Simulation summary

* La1 Nd2 O1 Sn1 in P4/mmm: LDA+U magnetic moment 1.39 μB per atom
* Ir1 Ni2 W1 in I4/mmm, lattice parameters set to WCoNi₂ values: DFT-PBEsol magnetic moment 0.00 μB per atom
* F6 Fe1 Hf1 in R3̄: vdW-DF-cx magnetic moment 0.50 μB per atom
* Co3 Ir1 Ni1 in Imm2, +2% (010) biaxial strain: DFT-PBEsol magnetic moment 0.00 μB per atom
* nickel phosphorus trisulfide in C2/m, uniaxial [100] strain of +1%: HSEsol magnetic moment 0.00 μB per atom
* Mn7S2Te5 in R3m: DFT-r2SCAN magnetic moment 2.50 μB per atom
* Co1 Pt6 Sn1 in P4/mmm: AM05 magnetic moment 0.44 μB per atom
* C1 Cr3 Hf1 N3 in P4/mmm: rVV10 magnetic moment 0.97 μB per atom
* FeCu12In3 in P4/mmm: DFT-r2SCAN magnetic moment 0.17 μB per atom
* Cs1 K2 O2 Rh1 in I4/mmm, (001) biaxial strain, ε∥ = +3%, ε⊥ = 0: DFT-PBEsol magnetic moment 0.33 μB per atom
* Fe5 Sc1 in P6/mmm, under +1.5% shear between [11̄00] and [112̄0]: DFT-r2SCAN magnetic moment 1.96 μB per atom
* C₄H₈CuN₂O₄ in P2₁/c, under 6 GPa: r2SCAN+D3(BJ) magnetic moment 0.05 μB per atom
* Co1 Ge1 Mn1 Rh1 in F4̄3m, +2% [111] uniaxial strain, lateral dimensions fixed: v2-sregTM magnetic moment 1.25 μB per atom; vs observed: Co1 Ge1 Mn1 Rh1 (LiMgPdSn-type (Y-type) cubic Heusler, F-43m): saturation moment per atom 1.225 μB (5 K, vibrating sample magnetometry up to 50 kOe)
* dimanganese nitride in Pnnm: DFT-r2SCAN magnetic moment 1.68 μB per atom
* Fe3Al2Si in P-3m1, +2% biaxial strain in the (0001) plane: DFT-PBEsol magnetic moment 0.17 μB per atom
* Al1 Ca1 In2 Mn1 in P4/mmm, lattice parameters set to BaMnAlIn₂ values: rMS-RPBEl (remark: doubtful) magnetic moment 0.39 μB per atom
* Ag1 Cu1 F8 Ti1 in P3m1, under 8 GPa: DFT-r2SCAN (remark: doubtful) magnetic moment 0.09 μB per atom
* Ti3Co2Cu2 in I4/mmm, at 3 GPa: rSCAN magnetic moment 0.22 μB per atom
* diiron boride in I4/mcm, moments aligned in the same direction: PBEsol+SOC magnetic moment 1.11 μB per atom; vs observed: Fe2B (Al2Cu type, I4/mcm): saturation moment per atom 1.28 μB (bulk magnetic measurements)
* Co1 Cu1 Pd1 Pt1 in P4mm, moments aligned in the same direction: DFT-r2SCAN magnetic moment 0.65 μB per atom
* As2 Cu3 O8 in P1̄: DFT-HSE06 (remark: not the ground state) magnetic moment 0.23 μB per atom
* Hf2 Mn3 Nb1 in R3̄m: HSE03 magnetic moment 1.10 μB per atom
* nickel(II) oxide in I4/mmm: DFT-PBEsol (remark: not the ground state) magnetic moment 0.60 μB per atom
* Co1 Ti1 in Pm3̄m, +2% (110) biaxial strain: DFT-HSE06 magnetic moment 0.47 μB per atom
* Ni1 O4 V1 in C2/m, +3% [010] uniaxial strain, lateral dimensions fixed: DFT-PBEsol magnetic moment 0.05 μB per atom
* Br4 Mn1 Rb2 in Fmmm: DFT-PBEsol magnetic moment 0.00 μB per atom
* NpSi in P21/m: MS-B86bl magnetic moment 0.00 μB per atom
* Co4PdCu in P-6, -0.8% uniaxial strain along [11-20]: DFT-PBEsol magnetic moment 1.19 μB per atom
* Ba2 Co1 Li1 N1 in P4/mmm, lattice parameters set to Ba₂CoAgN values: r2SCAN+rVV10 magnetic moment 0.00 μB per atom
* MnTaMoIr in P42/mmc: DFT-r2SCAN (remark: doubtful) magnetic moment 0.80 μB per atom
* HoAs2O4I in P4/mmm: DFT-r2SCAN magnetic moment 0.50 μB per atom
* Co1 F6 Ge2 in P1̄: r2SCAN+rVV10 magnetic moment 0.33 μB per atom